At the HSE level, epsilon-Mn₄N (uniaxial strain ε = +0.5% along [001]) (remark: without LO-TO splitting) shows a highest phonon wavenumber at q = 0 (without LO–TO splitting) of 558 cm⁻¹.
According to GGA-PBEsol, InAl₂N₃ (P3̄m1, No. 164) (6 GPa) has a cell volume per atom of 9.5 Å³/atom.
According to GGA-PBEsol, AlRuPdIn (F4̄3m, No. 216) has an enthalpy of formation of -0.44 eV/atom.
At the MACE-MPA-0 (machine-learned potential) level, Ti₆Al₃C₂N (Cm, No. 8) ((010)-plane biaxial strain: -2.4%) shows a lowest optical phonon frequency at Γ (imaginary shown as negative) of 157.4 cm⁻¹.
According to Stillinger-Weber (force field), CdHg₂ZnTeS₃ (Amm2, No. 38) (+4.5% shear, axes [010] and [001]) (remark: without LO-TO splitting) has a highest phonon wavenumber at q = 0 (without LO–TO splitting) of 406 cm⁻¹.
At the HSE06+D3(BJ) level, HfSn₂S₄Se₂ (Cm, No. 8) ((001)-plane biaxial strain: -2.4%) shows a calculated band-gap energy of 1.06 eV.
At the r²SCAN level, La₂InGa (P4/mmm, No. 123) shows an enthalpy of formation of -0.63 eV/atom.
At the SG4 level, AsPO2F6 (P-1) shows an electron band mass of 1.20 m0.
At the GGA-PBEsol level, cotunnite HfO₂ (uniaxial strain ε = -2% along [010]) shows a cell volume per atom of 9.7 Å³/atom. In experiments on unstrained HfO2 (P21/c), the volume is 11.53 Å³/atom (diffraction).
At the HSE level, AgInSnTe₃Se (P1, No. 1) shows a cell volume per atom of 33.8 Å³/atom.
According to r²SCAN, SrCu₂O₂ (I4₁/amd, No. 141) (uniaxial strain ε = -0.8% along [110]) (remark: without LO-TO splitting) has a highest phonon wavenumber at q = 0 (without LO–TO splitting) of 609 cm⁻¹.
At the GGA-PBEsol level, RhCu₂Ga (P4/mmm, No. 123) shows a density of electronic states g(E) within roughly 0.2 eV on either side of the Fermi level of 0.228 states/eV per atom and a Fermi velocity averaged over the Fermi surface of 6.644 10⁵ m/s.